DFT results

formula & symmetry & case & measured & method & remark & result \\
\hline
tetragonal BiCaPb2Br2Cl & No. 123 & - & - & PET-OMAD-S (machine-learned potential) & - & formation energy from the elements -0.94 eV per atom \\
In2Ga2S2TeSe & Pm & - & - & N12-SX & - & calculated electronic band gap 1.76 eV \\
cubic Co4AgNb & No. 216 & - & - & PBEsol & - & single-crystal elastic constant C44 105.5 GPa; largest local magnetic moment (spin contribution) 0.835 μ_B; polycrystalline Poisson's ratio ν (Hill average) 0.309; longitudinal sound speed in the polycrystalline material 5.955 km s⁻¹; S-wave velocity of the polycrystalline material 3.128 km s⁻¹; elastic Debye temperature θ_D 452.7 K \\
cubic YMg2 & No. 227 & - & YMg2 (P63/mmc): volume 25.65 Å³/atom (diffraction) & PBEsol & - & mean atomic volume 25.3 Å3/atom \\
MgB2SeS3 & Cm & +2.25% biaxial strain in the (100) plane & - & PBEsol & - & E(ε) − E(0) 6.084 meV atom⁻¹; direction-averaged in-plane stress σ_ip (positive for tension) 2.429 GPa \\
tetragonal InAu5Ge & No. 123 & - & - & SCAN & - & density of electronic states g(E) within roughly 0.2 eV on either side of the Fermi level 0.324 states/eV per atom \\
rhombohedral Mg2GeZn2O5 & No. 160 & on the lattice of Mg2CdZn2O5 & - & HSEsol+SOC & - & calculated lowest direct bandgap 1.709 eV \\
monoclinic Rb2GeSeTe & No. 11 & on the lattice of K2GeSeTe & - & PBEsol & - & lowest zone-center optical phonon frequency (negative if imaginary) 35.53 cm^-1 \\
tetragonal Ba2HFI2 & No. 115 & -0.8% uniaxial strain along [110] & - & PET-MAD-S 1.6 (machine-learned potential) & - & mean atomic volume 29.0 Å3/atom \\
tetragonal ordered Cd0.5Hg0.5S & No. 122 & +0.5% biaxial strain in the (100) plane & - & PBEsol & - & E(ε) − E(0) 0.176 meV atom⁻¹; direction-averaged in-plane stress σ_ip (positive for tension) 0.225 GPa \\
hexagonal TlBr2I & No. 194 & - & - & HISS & - & mean atomic volume 50.1 Å3/atom \\
rhombohedral ordered Mg0.75Zn0.25S & No. 166 & - & - & PBEsol & without LO-TO splitting & highest Γ-point phonon frequency 388 cm^-1 \\
monoclinic ordered Sr0.25Ca0.75Ge & No. 8 & - & - & MACE-MPA-0 (machine-learned potential) & - & bulk modulus 43 GPa \\
tetragonal AgNiTi2 & No. 123 & on the lattice of Sc2NiAg & - & vdW-DF-cx & - & magnetic moment 0.40 μB per atom \\
tetragonal copper tantalum nitride & No. 123 & - & - & PBEsol & - & density of electronic states g(E) within roughly 0.2 eV on either side of the Fermi level 0.412 states/eV per atom; ⟨v_F⟩ 5.746 10⁵ m/s; unscreened plasma energy averaged over polarisation directions 6.693 eV; in-plane Drude plasma frequency 6.904 eV; intraband plasma energy for polarisation parallel to the c axis 6.248 eV; mean ρ_0 × λ over crystal directions 7.593 10⁻¹⁶ Ω m² \\
chalcopyrite AgAlSe2 & I-42d & - & - & MS-PBEl & - & formation energy from the elements -0.61 eV per atom \\
tetragonal CoScSi & No. 129 & - & - & r²SCAN & - & lowest zone-center optical phonon frequency (negative if imaginary) 178.6 cm^-1 \\
β-cuprous iodide & No. 164 & - & CuI (F-43m): volume 29.08 Å³/atom (diffraction) & PBEsol+D3(BJ) & - & mean atomic volume 23.9 Å3/atom \\
orthorhombic AgMnCaGe2 & No. 22 & - & - & r²SCAN+rVV10 & - & density of electronic states g(E) within roughly 0.4 eV on either side of the Fermi level 0.287 states/eV per atom; DOS spin polarization near E_F 5.29 %; largest local magnetic moment (spin contribution) 4.008 μ_B \\
orthorhombic ordered Ga0.25In0.75N & No. 31 & - & - & HSE06 & - & calculated electronic band gap 1.17 eV \\
LaAgSi & I41md & - & - & r²SCAN & without LO-TO splitting & highest Γ-point phonon frequency 288 cm^-1 \\
Ta3Mn & P4/mmm & - & - & r²SCAN+rVV10 & - & mean atomic volume 16.0 Å3/atom \\
tetragonal In2Au4PBi & No. 139 & - & - & HSE06 & doubtful: it relaxed to a cell whose proportions differ from the given one's by over 8%; without LO-TO splitting & highest Γ-point phonon frequency 200 cm^-1 \\
triclinic ordered InAl0.5Ga0.5Se3 & No. 1 & - & - & r²SCAN & - & harmonic average of the effective mass of holes over crystal directions 0.456 mₑ; largest normal-mode wavenumber at the simulation cell's Brillouin-zone center 392.1 cm^-1; energy of mixing ΔE_mix (reference states: InGaSe3 and InAlSe3, both in space group Cc) 0.429 meV atom⁻¹ \\
zinc(II) selenide & - & +4.5% uniaxial strain along [110] & - & r²SCAN+D3(BJ) & - & E(ε) − E(0) 10.48 meV atom⁻¹; uniaxial stress σ (positive in tension) 3.453 GPa \\
tetragonal Ga5ZnY & No. 123 & - & - & r²SCAN & - & mean atomic volume 18.9 Å3/atom \\
CuAlTe2 & I-42d & +1.5% biaxial strain in the (100) plane & unstrained CuAlTe2 (I-42d): band gap 2.06 eV (approximate) & HSE06 & - & calculated electronic band gap 2.14 eV \\
monoclinic PtSSe & No. 12 & - & - & optPBE-vdW & - & lowest zone-center optical phonon frequency (negative if imaginary) 93.34 cm^-1 \\
tetragonal Al4AsS3 & No. 139 & +2.4% uniaxial strain along [001] & - & r²SCAN & - & density of electronic states g(E) within roughly 0.2 eV on either side of the Fermi level 0.312 states/eV per atom; E(ε) − E(0) 3.217 meV atom⁻¹; uniaxial stress σ (positive in tension) 2.344 GPa \\
orthorhombic CaB2Te4 & No. 66 & - & - & rev-vdW-DF2 & doubtful: the gap is so narrow that the bands may be crossed or inverted & calculated lowest direct bandgap 0.151 eV \\
tetragonal ZnIr2Ti & No. 123 & - & - & PBEsol & - & formation energy from the elements -0.64 eV per atom \\
CrB-type niobium monoboride & - & +3% biaxial strain in the (010) plane & - & PBEsol & - & density of electronic states g(E) within roughly 0.2 eV on either side of the Fermi level 0.232 states/eV per atom; ⟨v_F⟩ 5.577 10⁵ m/s; E(ε) − E(0) 38.02 meV atom⁻¹; direction-averaged in-plane stress σ_ip (positive for tension) 17.21 GPa \\